Simulation summary

GeSb2Se2Te2 (R3m), neutral Te interstitial, 28-atom cell | HSE06@PBE | calculated widest gap near the Fermi level: 0.325 eV | calculated gap between filled and empty levels: 0.325 eV
ordered InAs0.5P0.5 (P-4m2) | DFT-LDA (remark: doubtful: it includes the strain energy of another functional's geometry) | energy of mixing from InP and InAs in the F-43m structure: 6.160 meV/atom
ordered W0.8Mo0.2 (C2/m), (110)-oriented surface, d_slab = 12.7 Å | MACE-MPA-0 (machine-learned potential) | surface energy: 3.6 J/m2
ordered W0.5Mo0.5SeS (P-6m2), substitutional vanadium on the W site, 1 of 4 replaced | DFT (PBE) (remark: doubtful: it includes the strain energy of another functional's geometry) | substitution energy: -0.2 eV
GaSe, sheet | DFT (PBEsol) | ionization potential: 5.9 eV
ordered Hg0.5Zn0.5S0.5Te0.5 (R3m), Li_Hg center, 1 of 7 replaced | DFT-LDA (remark: doubtful: it includes the strain energy of another functional's geometry) | substitution energy: -1.3 eV
Mg5ZnO6 (C2/m), (100)-oriented surface, d_slab = 12.7 Å | DFT (PBEsol) | electron affinity: 1.9 eV
Hf2CN (P4/mmm) | DFT (PBE) | density of states within about 0.4 eV of the Fermi level: 0.209 states/eV per atom
LaScAl2O6 (Imm2), (100) surface, 7.9 Å film | DFT-LDA (remark: doubtful: the cell's symmetry or starting geometry may have kept it from a lower structure) | ionization potential: 6.6 eV
ordered W0.5Mo0.5Te2 (P-6m2), Cr_Mo center, 1 of 4 replaced | rev-vdW-DF2 | lattice constant a: 3.529 Å | lattice constant c: 14.05 Å | mean distance from the doped site to its 6 nearest neighbours: 2.660 Å | change in volume per atom: -0.683 %
InAlO3 (R3c) | PBEsol+D3(BJ) | volume: 10 Å³/atom
NbNiAl2 (I-4m2), Ta_Nb center, 11.1% Ta substitution | r2SCAN meta-GGA | density of states within about 0.4 eV of the Fermi level: 0.772 states/eV per atom
NiCuAl (I4mm), (100) surface, 4.4 Å film | DFT (PBE) (remark: doubtful) | density of states within about 0.2 eV of the Fermi level: 0.557 states/eV per atom
ordered W0.5Mo0.5STe (Cm) | DFT-LDA | hole mass (harmonic mean over directions): 1.415 m_e
ordered Mg0.5Cd0.5O (P4/mmm), (110)-oriented surface, d_slab = 6.9 Å | HSE06@PBE | ionization potential: 5.4 eV
Y2GeI2 (R-3m), sheet, 1L | r2SCAN+D3(BJ)+SOC (remark: doubtful: it includes the strain energy of another functional's geometry) | formation energy: -1.6 eV/atom
O3-type NaCrS2 | DFT (PBEsol) | largest spin moment on one atom: 2.889 μB [experiment: ordered moment 2.48 μB (for Cr, powder neutron diffraction)]
Hf2GaSb3 (P-4m2), Ge_Ga center, 1 of 4 replaced | DFT (PBEsol) | lattice constant a: 3.887 Å | lattice constant c: 8.560 Å | mean distance from the doped site to its 8 nearest neighbours: 2.852 Å | change in volume per atom: 0.110 %
Sr2TiSnO6 (I4/m), (100)-oriented surface, d_slab = 8.5 Å | DFT (PBE) | ionization potential: 6.1 eV
α-quartz GeO2 (P3_121), (0001)-oriented surface, d_slab = 17.1 Å | DFT (PBEsol) | surface energy: 0.7 J/m2
ReSTe (F-43m), (001)-oriented surface, d_slab = 10.2 Å | PBE+rVV10L (remark: doubtful: it includes the strain energy of another functional's geometry) | surface energy: 0.7 J/m2
PdNi3Si4 (Pm), Fe_Ni center (site 3 of 3), 1 of 12 replaced | DFT (PBE) | density of states within about 0.4 eV of the Fermi level: 0.296 states/eV per atom
ScAu3 (P6_3/mmc), (0001)-oriented surface, d_slab = 9.6 Å | DFT (PBE) | work function: 4.4 eV
TiNb3Ru6Al2 (P-3m1), (10-10)-oriented surface, d_slab = 11.3 Å | rev-vdW-DF2 (remark: doubtful: it includes the strain energy of another functional's geometry) | surface energy: 2.9 J/m2
γ-CuI (F-43m) | PET-MAD-S 1.6 (machine-learned potential) | volume: 27 Å³/atom [experiment: volume 27.74 Å³/atom (diffraction)]
rock-salt CsCl, (001)-oriented surface, d_slab = 7.1 Å | CHGNet 0.3.0 (machine-learned potential) | surface energy: 0.1 J/m2
TiRuSi (Pnma), (001)-oriented surface, d_slab = 7.2 Å | DFT (PBE) | surface energy: 2.4 J/m2
SnO2 (P3_221) | DFT (PBE) | calculated band gap: 1.8 eV [experiment: SnO2 (phase not stated): band gap 3.5 eV (approximate value, undoped n-type)]
h-ScN (P63/mmc), (11-20) surface, 5.5 Å film | SevenNet-0 (machine-learned potential) | surface energy: 1.2 J/m2
TaNbCoAl (F-43m) | DFT (PBEsol) | lattice constant a: 6.209 Å
211 MAX phase Ti2AlC | DFT (PBE) | lattice constant a: 3.067 Å | lattice constant c: 13.74 Å [experiment: a = 3.06, c = 13.647 Å (powder XRD)]
TaWN2 (Cm), (010)-oriented surface, d_slab = 7.6 Å | r2SCAN meta-GGA | work function: 3.9 eV